First-principles data

TaCoTe$_{2}$ (space group P2$_{1}$/c) by r²SCAN+D3(BJ) → a 8.175 angstrom, lattice parameter b 6.269 angstrom, lattice parameter c 7.720 angstrom, calculated density 9.208 g/cc, average nearest-neighbor distance 2.530 angstrom, β angle of the conventional unit cell 115.5 deg; vs measured: a = 8.152, b = 6.265, c = 7.795 Å (298 K, powder X-ray diffraction, on the paper's own axes)
MgV$_{2}$O$_{4}$ (space group I4$_{1}$/amd), sodium replacing magnesium, site fraction 1/4 by r2SCAN (remark: not the ground state) → a 5.958 angstrom, lattice parameter c 8.419 angstrom, mean dopant–neighbour distance over the 4 closest atoms 2.113 angstrom, volumetric strain based on volume per atom 1.192 %
U2Ni2In (space group P4/mbm), Al substituting for In, 1 in 6 by PBEsol → a 7.355 angstrom, lattice parameter c 3.341 angstrom, mean dopant–neighbour distance over the 14 closest atoms 3.093 angstrom, volumetric strain based on volume per atom -0.792 %
CoPt2 (space group P-62m), Au substituting for Pt (12-fold site), 1 in 18 by PBEsol → a 7.297 angstrom, lattice parameter c 2.696 angstrom, mean dopant–neighbour distance over the 12 closest atoms 2.727 angstrom, volumetric strain based on volume per atom 0.455 %
quadruple perovskite CaPd$_{3}$V$_{4}$O$_{12}$, gallium replacing vanadium, site fraction 1/8 by r2SCAN → a 7.394 angstrom, mean dopant–neighbour distance over the 6 closest atoms 1.993 angstrom, volumetric strain based on volume per atom 0.161 %
Ta$_{2}$AlC MAX phase, titanium replacing tantalum, site fraction 1/16 by r2SCAN → a 3.072 angstrom, lattice parameter c 13.92 angstrom, mean dopant–neighbour distance over the 3 closest atoms 2.136 angstrom, volumetric strain based on volume per atom -0.263 %
LiZrPdAl (space group F-43m), hafnium replacing zirconium, site fraction 1/8 by r2SCAN → a 6.334 angstrom, mean dopant–neighbour distance over the 8 closest atoms 2.732 angstrom, volumetric strain based on volume per atom -0.252 %
La$_{2}$Ir$_{4}$CuGa$_{3}$ (space group P-4m2) by r2SCAN → a 4.243 angstrom, lattice parameter c 10.33 angstrom
ScGe (space group Pnma), Pb substituting for Ge, 25% Pb by r2SCAN → a 7.685 angstrom, lattice parameter b 3.847 angstrom, lattice parameter c 5.573 angstrom, mean dopant–neighbour distance over the 9 closest atoms 2.975 angstrom, volumetric strain based on volume per atom 8.159 %
CaLaAgSe$_{3}$ (space group P2$_{1}$/m), tellurium replacing selenium (next to 1 Ag), site fraction 1/12 by r2SCAN → a 8.566 angstrom, lattice parameter b 4.203 angstrom, lattice parameter c 9.400 angstrom, mean distance between the dopant and the closest atom 2.792 angstrom, volumetric strain based on volume per atom 1.781 %
ferroelectric LiNbO$_{3}$ by r2SCAN → a 5.137 angstrom, lattice parameter c 13.89 angstrom; vs measured: a = 5.15, c = 13.865 Å (diffraction)
ZrTi$_{2}$PdO (space group I4/mcm), nitrogen replacing oxygen, site fraction 1/6 by r2SCAN → a 5.632 angstrom, lattice parameter c 9.255 angstrom, mean dopant–neighbour distance over the 6 closest atoms 2.120 angstrom, volumetric strain based on volume per atom 0.064 %